We ran GW (G0W0 from HSE06) on CuAu-type CuInS<sub>2</sub> and found that its computed band gap is 0.9 eV. As measured, CuInS2 (I-42d) has a band gap of 1.55 eV (bulk).
When Ga2 Na2 Se1 Te3 [C2, monoclinic] is calculated with HSE, the computed band gap is 2.4 eV.
We ran WC on Cd1 Cu1 Ga1 S3 [Cm, monoclinic] ((001) plane strained biaxially by +3%) (remark: doubtful: the gap is so narrow that the bands may be crossed or inverted) and found that its computed band gap is 0.1 eV.
When Be4Se3O [P-43m] (+2% uniaxial strain along [110], other dimensions held) is calculated with HSE, the computed band gap is 2.5 eV.
We ran r²SCAN on tetragonal Cu<sub>2</sub>CdGeSe<sub>4</sub> and found that its computed band gap is 0.2 eV. Measurements on it find a band gap of 1.29 eV (stannite, 300 K, indirect).
When ilmenite-type ZnSnO3 [R-3] is calculated with HSE, the computed band gap is 3.2 eV. In experiments on it, the optical gap is 3.7 eV (at an unstated temperature, by optical absorption).
When B3N2P [I-4m2] is calculated with mBJ, the computed band gap is 2.3 eV.
When Nb1 Zr2 [Cmcm, orthorhombic] is calculated with HSE, the computed band gap is 0.0 eV.
When L21 ScCu<sub>2</sub>In is calculated with AM05, the computed band gap is 0.0 eV.
We ran r²SCAN on Sc2InAlN4 [Cm] and found that its computed band gap is 1.7 eV.
When Mg4 S1 Se2 Te1 [C2/m, monoclinic] is calculated with LDA, the computed band gap is 0.9 eV.
When Cd5 Se8 Sn3 [R-3m, rhombohedral] ((0001) plane strained biaxially by -1.5%) is calculated with HSE, the computed band gap is 0.0 eV.
We ran MN12-L on Ag2 Ba2 F2 Se1 Te1 [P4mm, tetragonal] and found that its computed band gap is 1.4 eV.
We ran HSE on NbNi6Ga [P4/mmm] and found that its computed band gap is 0.0 eV.
When La4 Se3 Sn1 [I4/mmm, tetragonal] (under uniaxial strain of +0.8% in the [100] direction) is calculated with HISS, the computed band gap is 0.0 eV.
When F6 In1 Sb1 [R-3, rhombohedral] (lattice fixed to that of SbRhF<sub>6</sub>) is calculated with GGA-PBEsol, the computed band gap is 3.1 eV.